Calculated properties

When LaZnPO (space group P4/nmm) is calculated with r2SCAN, the volume is 18.1 Å³/atom.
We ran r2SCAN+rVV10 on AlTi4Ge2AsO16 (space group Pmma) and found that its volume is 9.8 Å³/atom.
When Cd2SnSiP4 (space group I-4) is calculated with G0W0@r2SCAN (with r2SCAN's spin-orbit coupling added), the calculated least direct gap by G0W0 with spin-orbit coupling is 1.95 eV and the calculated excess of the least direct gap over the band gap by G0W0 with spin-orbit coupling is 0.00 eV.
When Sc6NbTe7I7 (space group P321) is calculated with r2SCAN+D4, the volume is 35.2 Å³/atom.
When Hf5Pd3 (space group P4/mmm) is calculated with r2SCAN, the energy of formation is -0.53 eV/atom.
When copper(II) selenide (CuSe) (space group Pbca) is calculated with the study of doping limits (r2SCAN+rVV10, against HSE06's band edges), the p-type doping limit above the valence-band top is -1.52 eV.
We ran an estimate of Ce³⁺'s light (PBEsol ΔSCF and a learned potential's force constants) on Li4Sr2CaSi2N6 (space group Cm) and found that its estimated Stokes shift of Ce³⁺ is 0.44 eV and its estimated width of each of Ce³⁺'s two emission bands at 300 K is 274 meV.
When chalcopyrite GaAlAs2 is calculated with HSE06, the complexity factor of the holes in HSE06 is 2.0, the hole mass in HSE06, in the lightest direction is 0.47 mₑ, the hole mass in HSE06, in the heaviest direction is 0.47 mₑ, the least vertical distance from the holes' band to the next, near its edge, in HSE06 is 0.00 eV, the assured complexity factor of the holes in HSE06 is 2.0 and the assured density-of-states mass of the holes in HSE06 is 0.74 mₑ.
We ran r2SCAN on an interstitial hydrogen atom (H_{i}) in U3Pt4 (space group R-3) and found that its binding energy of one added H atom is -0.02 eV, its volume that one added H atom takes up is 3.7 Å³ and its change of the cell's net moment with one H atom added is -0.22 μB.
We ran derived from HSE06, and from the study of doping limits (r2SCAN, against HSE06's band edges) on kesterite Ag2ZnSiSe4 and found that its span between the two doping limits is 1.00 eV.
We ran r2SCAN on the (10-1) surface plane of Ag3As2O7 (space group P21/c) and found that its work function is 6.49 eV.
When GaAl3O6 (space group R3) is calculated with r2SCAN, the calculated least direct gap is 5.85 eV. In the lab, GaAl3O6 (alloy, R-3c) shows a band gap of 7.88 eV (film, XPS energy-loss onset).
When the (211) surface of SiC (space group Pa-3) is calculated with r2SCAN, the surface energy is 1.86 J/m2. When SiC (phase not stated) is measured, the mean surface energy is 2.8 J/m² (ceramic).
When CeCmO4 (space group P4/nmm) is calculated with r2SCAN, the bulk modulus is 178 GPa.
When BiCuO2 (space group P21/m) is calculated with r2SCAN+U, the volume is 16.2 Å³/atom.
When the (011) surface plane of RbK2VO4 (space group Pnma) is calculated with r2SCAN, the ionization energy is 5.49 eV.
When BiZn6IO8F8 (space group P2/m) is calculated with G0W0@r2SCAN, the calculated band gap by G0W0 is 3.09 eV.
We ran r2SCAN+rVV10 on InGa3Sb17 (space group P3m1) and found that its net moment is 0.00 μB/atom.
We ran HSE06 on Na2ScSbSe4 (space group R-3m) and found that its calculated band gap is 1.47 eV.
When Ti2InSnC (space group P3m1) is calculated with r2SCAN, the volume is 17.1 Å³/atom.
We ran r2SCAN on ZnGa2SiN4 (space group Pmn21) and found that its electron mass in the lightest direction is 0.25 mₑ, its electron mass in the heaviest direction is 0.28 mₑ, its electrons' distance to the next band at their edge is 2.36 eV, its electrons' least distance to the next band, among the states near their edge is 2.22 eV, its distance from the electrons' edge to the other spin's is 0.00 eV and its hole mass in the lightest direction is 1.19 mₑ.
When the (0001) surface of Ta8Os3Ir5Be3Al3Sn5 (space group R3m) is calculated with r2SCAN (remark: may be polar), the surface energy is 1.95 J/m2.
We ran r2SCAN+rVV10 on K2BiS2 (space group P-1) and found that its density is 3.61 g/cm³ and its cohesive energy is 3.10 eV/atom.
When chi-phase Hf5Re24 is calculated with r2SCAN, the volume is 15.8 Å³/atom.